ScAlN2 (P4/nmm) by DFT-PBEsol → average volume per atom 9.9 Å^3/atom
D022 Ga$_{3}$Ta, +2.4% biaxial strain in the (001) plane by DFT-PBE → average volume per atom 16.8 Å^3/atom [measured: unstrained Ga3Ta (I4/mmm): volume 16.05 Å³/atom (diffraction)]
tetragonal SiS2 (I-42d), -3% biaxial strain in the (001) plane by DFT-r2SCAN → average volume per atom 21.7 Å^3/atom [measured: unstrained SiS2 (I-42d): volume 21.34 Å³/atom (diffraction)]
LiPZn (#216), at 3 GPa by DFT (LDA) → average volume per atom 14.1 Å^3/atom [measured: LiPZn (F-43m) at ambient pressure: volume 16.08 Å³/atom (diffraction)]
body-centered cubic Nb, at 10 GPa by GFN1-xTB (tight binding) → average volume per atom 17.6 Å^3/atom [measured: Nb (Im-3m) at ambient pressure: volume 17.98 Å³/atom (diffraction)]
hcp Cd, at 4 GPa by PBEsol+D3(BJ) (remark: doubtful: the cell's symmetry or starting geometry may have kept it from a lower structure) → average volume per atom 18.5 Å^3/atom [measured: Cd (P63/mmc) at ambient pressure: volume 21.59 Å³/atom (diffraction)]
B2 AlCo (#221), -1% uniaxial strain along [001] by DFT-r2SCAN → average volume per atom 11.2 Å^3/atom
CNb$_{2}$Ti (#194) by PET-OMat-S (machine-learned potential) → average volume per atom 15.4 Å^3/atom
lonsdaleite Si by SCAN → average volume per atom 20.0 Å^3/atom [measured: Si (Fd-3m): volume 20.02 Å³/atom (300 K, diffraction)]
AlBPSb (#156) by LAK → average volume per atom 20.0 Å^3/atom
CNbZr (#160) by DFT-r2SCAN → average volume per atom 15.6 Å^3/atom
C (#166), at 2 GPa by rev-vdW-DF2 → average volume per atom 8.6 Å^3/atom [measured: C (Fd-3m) at ambient pressure: volume 5.67 Å³/atom (313 K, diffraction)]
B1 AgCl by DFT-PBE → average volume per atom 21.8 Å^3/atom [measured: volume 21.33 Å³/atom (diffraction)]
body-centered cubic Ti by AM05 → average volume per atom 16.5 Å^3/atom [measured: volume 17.68 Å³/atom (298 K, diffraction)]
B1 BrRb by DFT-PBEsol → average volume per atom 40.0 Å^3/atom [measured: volume 40.65 Å³/atom (diffraction)]
rock salt PbTe by DFT-PBE → average volume per atom 35.2 Å^3/atom [measured: volume 29.18 Å³/atom (diffraction)]